{"formula": "Hg2STe", "sg": "P-4m2", "case": "uniaxial strain ε = +1% along [001]", "xc": "Stillinger-Weber (force field)", "cell volume per atom [Å^3/atom]": 29.1}
{"formula": "cubic ZnSe", "case": "(111) plane strained biaxially by +3%", "xc": "PBE+D3(BJ)", "cell volume per atom [Å^3/atom]": 23.5, "experiment": "unstrained ZnSe (F-43m): volume = 22.55 Å³/atom (diffraction)"}
{"formula": "HfO2", "sg": "P42/nmc", "xc": "WC", "cell volume per atom [Å^3/atom]": 10.9, "experiment": "HfO2 (P21/c): volume = 11.53 Å³/atom (diffraction)"}
{"formula": "Zn5S3Se2", "sg": "R3m", "xc": "Stillinger-Weber (force field)", "cell volume per atom [Å^3/atom]": 21.0}
{"formula": "W4S7Se", "sg": "Pm", "case": "uniaxial strain ε = +0.5% along [010]", "xc": "PBE+D3(BJ)", "cell volume per atom [Å^3/atom]": 17.8}
{"formula": "TaHfC2", "sg": "P2/m", "case": "P2/m ordered phase", "xc": "r2SCAN", "cell volume per atom [Å^3/atom]": 11.7}
{"formula": "TlF", "sg": "Fm-3m", "xc": "PET-OMAD-S (machine-learned potential)", "cell volume per atom [Å^3/atom]": 21.0, "experiment": "TlF (Pma2): volume = 20.52 Å³/atom (diffraction)"}
{"formula": "PbCsClI2", "sg": "Pmmm", "xc": "PBE", "cell volume per atom [Å^3/atom]": 45.6}
{"formula": "Al5Cu4Pt3", "sg": "Cmm2", "xc": "SevenNet-0 (machine-learned potential)", "remark": "doubtful: it relaxed to a cell whose proportions differ from the given one's by over 8%", "cell volume per atom [Å^3/atom]": 14.4}
{"formula": "AuO2", "sg": "I41/amd", "xc": "LDA", "cell volume per atom [Å^3/atom]": 13.7}
{"formula": "Ti2TaZrSi4", "sg": "Cmmm", "case": "uniaxial strain ε = +1% along [100]", "xc": "PET-OMAD-S (machine-learned potential)", "cell volume per atom [Å^3/atom]": 15.4}
{"formula": "SnGeTe2", "sg": "R-3m", "xc": "r2SCAN", "cell volume per atom [Å^3/atom]": 29.4}